First-principles data

1. ZrTi₄Se₁₀ [P-3m1, trigonal], at 2 gigapascals: HSE06+D3(BJ) calculated VBM–CBM gap 0.00 eV
2. BAl₂N₂As [P3m1, trigonal]: SevenNet-0 (machine-learned potential) G_H 58.49 GPa, Hill-averaged Young's modulus 156.2 GPa, second-order elastic constant C11 245.3 GPa, second-order elastic constant C12 108.1 GPa, second-order elastic constant C13 111.8 GPa, second-order elastic constant C33 272.9 GPa
3. CoPTe [P2₁3, cubic]: DFT-PBEsol (remark: doubtful) mean electronic dielectric constant ε_∞ 30.29, polarization-averaged long-wavelength refractive index 5.504
4. TiPtAu [I4mm, tetragonal]: DFT-PBEsol volume per atom 15.9 Å³/atom
5. Cd₃SnSe₂Te₂ [P4mm, tetragonal]: PET-OMat-S (machine-learned potential) (remark: doubtful: it relaxed to a cell whose proportions differ from the given one's by over 8%) volume per atom 28.4 Å³/atom
6. Cd₆SSe₄Te [Cm, monoclinic], at 4.5 gigapascals: DFT-PBEsol volume per atom 21.5 Å³/atom
7. Nb₈Ti [I4/mmm, tetragonal], -3.6% equibiaxial strain in (100), other strain components zero: hybrid DFT (HSE06) calculated VBM–CBM gap 0.00 eV
8. MgLa₂SiO₆ [R-3, rhombohedral], biaxial ε_∥ = -3.6%, (0001) plane: hybrid DFT (HSE06) (remark: doubtful) harmonic mean of the directional hole effective masses 1.743 m0
9. β-lithium orthotantalate, at 10 gigapascals: DFT-PBEsol volume per atom 8.5 Å³/atom; vs lab value: Li3TaO4 (C2/c) at ambient pressure: volume = 9.43 Å³/atom (293 K, diffraction)
10. La₄AlSbSe₂ [P2/m, monoclinic]: SevenNet-l3i5 (machine-learned potential) volume per atom 31.6 Å³/atom
11. Nb2W3TiC6 [P4mm]: PET-OMat-S (machine-learned potential) (remark: without LO-TO splitting) highest-frequency Γ mode without LO–TO splitting 686 cm⁻¹
12. bismuth(III) sulfide (Bi₂S₃) [P2₁/m, monoclinic]: DFT-PBEsol (remark: doubtful) conduction-band effective mass 0.29 m0; vs lab value: Bi2S3 (Pnma): electron mass = 0.76 m_e (polycrystal, 3.4e+19 carriers per cm³, 295 K)